| compound | space group | case | expt. | theory | remark | result |
|---|---|---|---|---|---|---|
| wurtzite InAs | P6_3mc | +2% uniaxial strain along [0001] | unstrained InAs (F-43m): volume = 27.79 Å³/atom (diffraction) | PET-MAD-S 1.6 (machine-learned potential) | - | volume 28.8 Å^3/atom |
| HfFeAl5 | P4/mmm | at 5 GPa | - | r²SCAN | - | unit cell dimension a 4.028 angstrom; lattice constant c 6.576 angstrom; density 5.747 g cm⁻³; mean distance to the closest neighbouring atom 2.514 angstrom; smallest first-neighbour distance of iron 2.380 angstrom; largest Fe–ligand distance in the first coordination shell 2.380 angstrom |
| TaSiC2 | P3m1 | - | - | r²SCAN | - | D(E) averaged from about 0.4 eV below to about 0.4 eV above EF 0.300 states/eV per atom |
| K2Ca2SbBi | P4mm | - | - | BLYP | - | volume 42.1 Å^3/atom |
| α-TiAu | - | - | - | MS2 | - | D(E) averaged from about 0.2 eV below to about 0.2 eV above EF 0.525 states/eV per atom; average band velocity magnitude at EF 4.262 10⁵ m/s |
| C4H6Cl10Si4 | P-1 | at 8 GPa | - | DD-RSH-CAM | - | calculated smallest direct gap 7.594 eV |
| PtNiF2 | R-3m | - | - | r2SCAN+rVV10 | - | total magnetic moment per atom 0.50 μ_B/atom |
| V2TaC2 | C2/c | on the lattice of Zr2TaC2 | - | AM05 | - | D(E) averaged from about 0.2 eV below to about 0.2 eV above EF 0.758 states/eV per atom; spin polarization near EF 23.90 %; highest spin moment of any atom 0.749 μ_B |
| 36H-SiC | - | - | SiC (6H, P63mc): electron mass = 0.69 m_e | r2SCAN+D3(BJ) | - | electron effective mass 0.49 m0 |
| L12 FePt3 | - | -0.8% biaxial strain in the (001) plane | - | LDA | not the ground state | calculated band-gap energy 0.00 eV |
| Sn5C2Ge3 | R3m | - | - | PBEsol | - | calculated band-gap energy 0.00 eV |
| Ge6Se5Te | C2/m | +1% uniaxial strain along [010], other dimensions held | - | r²SCAN | - | mean distance to the closest neighbouring atom 2.685 angstrom; smallest first-neighbour distance of germanium 2.625 angstrom; largest Ge–ligand distance in the first coordination shell 3.192 angstrom |
| MgCoPt2B | P4/mmm | - | - | HSE06 | - | calculated band-gap energy 0.00 eV |
| ordered InP0.6Sb0.4 | Imm2 | +1.5% biaxial strain in the (001) plane | - | r²SCAN | - | volume 29.6 Å^3/atom |
| Y2Cr2B3 | C2/m | - | - | PBEsol | - | formation energy per atom -0.11 eV/atom |
| CoTi2Te4 | C2/m | - | - | PBEsol | - | D(E) averaged from about 0.2 eV below to about 0.2 eV above EF 0.712 states/eV per atom |
| Ba2CaS3 | P-3m1 | on the lattice of Ba2SrS3 | - | r²SCAN | - | mean distance to the closest neighbouring atom 3.118 angstrom; average Ca-site bond length (6 nearest neighbors) 3.018 angstrom |
| MnNi15 | Pm-3m | - | - | MEAM (force field) | - | volume 11.0 Å^3/atom |
| InAl5As3P3 | P3m1 | - | - | HSE06 | - | volume 22.5 Å^3/atom |
| RbNa2Bi | Pmmn | - | - | HSE06 | - | calculated band-gap energy 0.31 eV |
| AgIn2Br7 | R-3m | - | - | r²SCAN | - | density 5.051 g cm⁻³; mean distance to the closest neighbouring atom 2.735 angstrom; unit cell dimension a 5.290 angstrom; lattice constant c 36.50 angstrom; Br-site bond distance averaged over the first neighbor shell 3.247 angstrom |
| CoSn | C2/m | - | CoSn (P6/mmm): band gap = 0 eV (metallic, no gap) | HSE12 | - | calculated band-gap energy 0.00 eV |
| C10H8N2 | P21/c | +3% uniaxial strain along [001], other dimensions held | - | RS-DDH | - | calculated band-gap energy 5.88 eV |
| BaBiSe2F | P4/nmm | - | - | SevenNet-l3i5 (machine-learned potential) | - | formation energy per atom -1.77 eV/atom |
| stannite Cu2ZnGeSe4 | I-42m | - | volume = 21.73 Å³/atom (diffraction) | r²SCAN | - | volume 21.8 Å^3/atom |
| ordered Cd0.5Zn0.5S0.5Se0.5 | R3m | - | Cd0.5Zn0.5S0.5Se0.5 (wurtzite, P63mc): band gap = 2.43 eV (film, 300 K, optical transmission) | HSE06@PBE | - | calculated smallest direct gap 2.128 eV |
| SiS2 | P63/mmc | - | SiS2 (Ibam): formation enthalpy = -250.6 kJ/mol (298 K) | PET-MAD-S 1.6 (machine-learned potential) | doubtful: it includes the strain energy of another functional's geometry | formation energy per atom -0.15 eV/atom |
| TiIr2B4 | Immm | - | - | r²SCAN | doubtful: it includes the strain energy of another functional's geometry | formation energy per atom -0.53 eV/atom |
| Pb2ScBiO6 | Fm-3m | - | - | LDA | - | formation energy per atom -1.88 eV/atom |
| CoNi4 | Immm | - | - | PET-OMat-S (machine-learned potential) | - | Voigt–Reuss–Hill shear modulus 96.79 GPa; E_Hill 249.7 GPa; ν (Hill average) 0.290; speed of sound (longitudinal, polycrystalline) 6.013 km/s; shear sound speed (polycrystalline) 3.269 km/s; Debye temperature derived from elastic moduli 491.7 K |
| MoPbO2 | P3m1 | - | - | HSE03 | - | D(E) averaged from about 0.2 eV below to about 0.2 eV above EF 0.419 states/eV per atom; average band velocity magnitude at EF 5.869 10⁵ m/s |
| C4H5NO4S | P-1 | +1% biaxial strain in the (100) plane | unstrained C4H5NO4S (P-1): volume = 10.29 Å³/atom (150 K, diffraction) | rVV10 | - | volume 10.0 Å^3/atom |